Computed values

Task: estimate the PBE0@PBE result for NaAsS$_{2}$ (R-3m, rhombohedral) (pressure: 4.5 GPa).
Answer: calculated smallest direct gap 2.941 eV
In the lab, NaAsS2 (P21/c) at ambient pressure shows a band gap of 2.23 eV.

Q: What does SevenNet-0 (machine-learned potential) give for TaLaSr$_{2}$O$_{6}$ (Pmm2, orthorhombic)?
A: The volume is 17.9 Å³/atom.